DFT results

MACE-MPA-0 (machine-learned potential) gives hexagonal GaSb (P-6m2, hexagonal) a ΔHf of 0.14 eV/atom. Measurements on GaSb (F-43m) find a formation enthalpy of -41.9 kJ/mol.